formula	symmetry	system	observed	functional	remark	result
In2SeS	R3m	-	-	PET-MAD-S 1.6+D3(BJ) (machine-learned potential)	-	bulk modulus 31 GPa
MnCdSe2	C2/m	+0.5% isotropic strain within the (010) plane	-	DFT-PBE	-	net magnetization 0.00 μB per atom
La7Ni3	P63mc	+1% biaxial strain in the (10-10) plane	-	WC	-	average DOS within approximately ±0.4 eV of the Fermi level 1.171 states/eV per atom
CuZr	Cm	-	CuZr (amorphous): density 7.3 g/cm³ (melt-spun metallic glass ribbon)	DFT-PBEsol	-	density 7.608 g/cm3; average nearest-neighbor distance 2.618 Å; a-axis lattice constant 6.399 Å; b-axis lattice constant 8.158 Å; c-axis length 5.387 Å; ∠(a, c) of the conventional cell 106.0 degrees
niobium nitride	P6_3mc	-	NbN (Fm-3m): volume 10.50 Å³/atom (diffraction)	PET-MAD-S 1.6 (machine-learned potential)	-	mean atomic volume 13.1 A^3/atom
Re2YSiC	Cmcm	[010]–[001] shear strain: +2.4%	-	PET-OMat-S (machine-learned potential)	-	E(ε) − E(0) 1.928 meV atom⁻¹; shear stress τ 1.681 GPa
SnHfS4	P-3m1	+2.4% biaxial (0001) strain at constant perpendicular cell length	-	GW (G₀W₀@PBE)	-	calculated band gap Eg 1.87 eV
WSiC2	P6_3mc	-	-	DFT (LDA)	-	lowest Γ-point phonon frequency excluding acoustic modes (imaginary reported as negative) 59.02 1/cm
Sc2LuYO6	I-42m	fixed YLuAl2O6 cell	-	DFT-PBE	-	average nearest-neighbor distance 1.968 Å; average nearest-neighbor distance at the 6-coordinate Sc site 1.925 Å
Pd2Pt2Fe3Mn	Pmmm	-	-	DFT-PBE	-	average DOS within approximately ±0.2 eV of the Fermi level 1.082 states/eV per atom; DOS spin polarization near EF -44.34 %; largest local magnetic moment (spin contribution) 3.267 μ_B
Ga3InN4	P-43m	-	-	DFT-PBE	-	a-axis lattice constant 4.671 Å; density 6.193 g/cm3; average nearest-neighbor distance 2.006 Å
MgGeSi2N4	I-4	-	-	DFT (LDA)	-	density 3.888 g/cm3; average nearest-neighbor distance 1.858 Å; a-axis lattice constant 4.789 Å; c-axis length 7.789 Å; average nearest-neighbor distance at the 4-coordinate Si site 1.742 Å
SnOHCl	Pmm2	-	-	SevenNet-0 (machine-learned potential)	-	mean atomic volume 17.0 A^3/atom
Ta2LiNaO4	P-3m1	-	-	PET-OMat-S (machine-learned potential)	-	mean atomic volume 10.4 A^3/atom
Zr3HfC4	Pm-3m	+2% uniaxial deformation along [111]	-	AM05	-	mean atomic volume 12.7 A^3/atom
Pb2GeSi5	Cm	-	-	DFT (LDA)	-	lowest Γ-point phonon frequency excluding acoustic modes (imaginary reported as negative) 41.09 1/cm
PtZrS4	P2/m	+1.6% isotropic strain within the (100) plane	-	r2SCAN+D3(BJ)-ATM	-	E(ε) − E(0) 4.785 meV atom⁻¹; half-trace of the in-plane stress tensor (compression negative) 2.260 GPa
La2Zr2O7	Fd-3m	-0.8% uniaxial strain along [001]	unstrained La2Zr2O7 (Fd-3m): volume 14.26 Å³/atom (diffraction)	DFT-PBEsol	-	mean atomic volume 14.0 A^3/atom
GaAl3S6	R3	-	-	DFT (LDA)	doubtful: it includes the strain energy of another functional's geometry	formation energy from the elements -1.07 eV per atom
Ga2TeSe	P3m1	+1.6% isotropic strain within the (0001) plane	GaTe0.5Se0.5 (alloy, monoclinic, C2/m): band gap 1.8 eV (nanostructure, photoluminescence)	HSE06@PBE	-	calculated band gap Eg 0.62 eV
lead(IV) sulfide	I4/mcm	+0.5% isotropic strain within the (100) plane	-	SevenNet-l3i5 (machine-learned potential)	-	E(ε) − E(0) 0.194 meV atom⁻¹; half-trace of the in-plane stress tensor (compression negative) 0.253 GPa
TaVNb2S8	-	sheet, +2.4% biaxial strain in its plane	-	DFT-PBEsol	-	average DOS within approximately ±0.2 eV of the Fermi level 0.581 states/eV per atom; DOS spin polarization near EF 30.94 %; largest local magnetic moment (spin contribution) 1.276 μ_B
CsScNb2O7	P4/mmm	-	-	DFT-PBEsol	doubtful	mh* (harmonic average over directions) 1.294 m0
ZnBeS2	P3m1	-	-	DFT-PBE	-	elastic modulus C13 40.18 GPa; elastic modulus C33 179.3 GPa; elastic modulus C44 37.29 GPa
W2SSe3	-	atomically thin sheet	-	HSE06@PBE	doubtful	IP 5.22 eV
rhombohedral antimony	R-3m	+1% isotropic strain within the (0001) plane	unstrained Sb (R-3m): volume 30.20 Å³/atom (diffraction)	DFT-PBEsol	-	mean atomic volume 30.1 A^3/atom
KCsGe2Br6	Pm	-	-	DFT (LDA)	-	average electron effective mass 0.57 m0
alpha-quartz germanium dioxide	P3_221	-1.5% uniaxial deformation along [1-100]	-	DFT-PBEsol	-	E(ε) − E(0) 0.626 meV atom⁻¹; uniaxial normal stress (compression negative) -0.699 GPa
NiSrO2	Cmcm	collinear AFM, moments changing sign from one (100) plane to the next	-	DFT-PBEsol	-	average DOS within approximately ±0.4 eV of the Fermi level 0.404 states/eV per atom; largest local magnetic moment (spin contribution) 0.394 μ_B; E − E(FM start) 2.55 meV per Ni atom
L10 iron palladium	P4/mmm	spin polarization neglected	-	WC	-	calculated band gap Eg 0.00 eV
HfAl2CaO6	Imm2	at p = 12 GPa	-	DFT-PBEsol	-	d_max from Hf to its first coordination shell 2.097 Å; change in cell volume -5.616 %
CdSn3O4	-	sheet, +2% uniaxial strain in its plane, at right angles to a shortest lattice vector, other dimensions held	-	DFT (LDA)	-	E(ε) − E(0) 3.130 meV atom⁻¹; σ2D (uniaxial, tensile positive) 1.269 N/m